Computed values

compound; space group; case; method; remark; result; experiment
AgNi (10-10); R-3m, no. 166; 5.4 Å slab; PET-OMAD-S (machine-learned potential); -; surface energy per unit area 1.42 J m-2; -
FeNiTe2; P-3m1, no. 164; -; PBEsol; -; "DOS within ~0.2 eV of E_F 0.943 states/eV per atom; ⟨v_F⟩ 3.016 10⁵ m/s"; -
Fe6Mn (0 0 1); C2/m, no. 12; 11.3 Å slab; r²SCAN; -; net spin moment 2.86 μB per atom; -
MoSeTe; P21/m, no. 11; 2D sheet, 1L nanosheet; PBE+D3(BJ); -; DOS within ~0.2 eV of E_F 0.332 states/eV per atom; -
Sn3Se4S2; P-1; -; r2SCAN+D3(BJ); -; "a 6.528 Å; unit-cell edge length b 6.528 Å; c-axis length 7.202 Å; density 5.380 g/cm³; mean distance to the closest neighbouring atom 2.632 Å; mean layer spacing 6.157 Å"; -
Br2NbSSe; C2/m, no. 12; -; MACE-MPA-0+D3(BJ) (machine-learned potential); without LO-TO splitting; highest optical phonon frequency at Γ 440 cm-1; -
GaMgN4ScSn; Pm, no. 6; C_N defect (next to 1 Ga, 2 Mg and 1 Sn), at a (100) biaxial strain of +3.6% (ordered structure's axes), site fraction 1/16; r²SCAN; -; "net spin magnetization integrated over the cell 1 μB; largest atomic spin magnetic moment 0.443 μB"; -
I6PbSn; R3, no. 146; 2D sheet, 1L nanosheet; rev-vdW-DF2; -; electron affinity 5.61 eV; -
BaO6PbZr2; Pmm2, no. 25; -; PBE; -; "isotropic shear modulus μ (Hill approximation) 64.42 GPa; Hill Young's modulus E_H 165.4 GPa; polycrystalline Poisson's ratio ν (Hill average) 0.284"; -
ordered Ge2.5Si0.5N4; I-4, no. 82; Sb_Ge defect (site 2 of 2), sublattice concentration 1/10; PBE; doubtful; "net spin magnetization integrated over the cell 0.407 μB; largest atomic spin magnetic moment 0.066 μB"; -
ScGe2SbS5; P3m1; sheet, 2 layers; r2SCAN+rVV10; -; "mean distance to the closest neighbouring atom 2.626 Å; vertical distance between the top and bottom atoms 27.84 Å; mean layer spacing 15.44 Å"; -
CdMgSTe; R3m, no. 160; -; PBEsol; -; V/N 28.3 Å³/atom; -
Sr2HfSnO6; C2/m; Al substituting for Sn, 1 in 4; PBE; doubtful: the moment doesn't fit the electron count, so bands are partly filled on this k-mesh; "net spin magnetization integrated over the cell 0.781 μB; largest atomic spin magnetic moment 0.124 μB"; -
Cd3Hg2S4Se; Cm, no. 8; Se_S× defect (site 3 of 4), 30-atom host supercell, chemical potentials taken from the elemental phases; PBE; -; ΔE_f -0.04 eV; -
FeSi-type ruthenium monosilicide; -; Cu_Ru defect, sublattice concentration 1/32; PBEsol; doubtful: it includes the strain energy of another functional's geometry; energy of substitution 1.06 eV; -
Al3As2InSb2; Pm, no. 6; -; PET-OMAD-S (machine-learned potential); -; E_form -0.22 eV per atom; -
ordered Zr0.2Ti0.8N; Immm, no. 71; -; r²SCAN; -; DOS within ~0.2 eV of E_F 0.422 states/eV per atom; -
SSeW; P3m1, no. 156; As_Se defect (site 2 of 4), doped with 8.33% arsenic; optB88-vdW; -; "theoretical widest band gap in the vicinity of the Fermi level 0.380 eV; theoretical E_gap (HOMO-LUMO) 0.000 eV"; SSeW (P3m1): optical gap 1.9 eV (film, 1 layer, 0 K, photoluminescence)
BaSi2 (barium disilicide); P6/mmm, no. 191; (11-20) surface plane, 6.1 Å slab; PBE; -; work function 3.27 eV; -
Ge7Si5; R3, no. 146; V_Si× defect (site 3 of 5), 24-atom supercell; r²SCAN; -; "average nearest-neighbor outward relaxation at the defect site -0.247 Å; max. displacement of host atoms 0.281 Å"; -
TaMoN2; P-3m1; (10-10) surface, 7.5 Å film; rev-vdW-DF2; -; work function 4.67 eV; -
BInSb2; P-4m2, no. 115; Ge_In defect, sublattice concentration 1/8; PBEsol; -; energy of substitution 0.38 eV; -
PtSiTi; Pnma, no. 62; As_Si defect, doped with 12.5% arsenic; SCAN; -; theoretical E_gap (HOMO-LUMO) 0.000 eV; -
NbSSe; P63mc, no. 186; 2D sheet, 2 ML; MS2; -; DOS within ~0.2 eV of E_F 0.862 states/eV per atom; -
HfSn2Te5Se; -; sheet; PBEsol; -; E_form -0.35 eV per atom; -
Ga2Al3As5; P1; neutral Al-on-Ga antisite (site 1 of 2), 30-atom cell, from the pure elements; PBE; doubtful: it includes the strain energy of another functional's geometry; ΔE_f -0.30 eV; -
Al2PAs; Pm; -; HSEsol; -; "theoretical widest band gap in the vicinity of the Fermi level 1.914 eV; theoretical E_gap (HOMO-LUMO) 1.914 eV"; -
InO3Sc (0 0 1); C2/m, no. 12; 13.1 Å slab; PBEsol; -; electron affinity 3.75 eV; -
SSe5Sn2Zr; P3m1, no. 156; Bi_Sn defect (site 2 of 2), sublattice concentration 1/8; PBE+D3(BJ); -; "a 3.797 Å; c-axis length 18.13 Å; average distance from the dopant site to its 6 nearest neighbors 2.830 Å; relative variation of the volume per atom 0.976 %"; -
HgPb3SeTe3 (0 1 0); Amm2, no. 38; 12.1 Å slab; rSCAN; -; electron affinity 3.78 eV; -
ordered MoS1.5Te0.5; P3m1, no. 156; -; PBE+D3(BJ); -; "theoretical widest band gap in the vicinity of the Fermi level 0.294 eV; theoretical E_gap (HOMO-LUMO) 0.294 eV"; -
PdSe (palladium(II) selenide); P63/mmc, no. 194; (10-10) surface plane, 9.9 Å slab; PBEsol; -; DOS within ~0.2 eV of E_F 0.562 states/eV per atom; -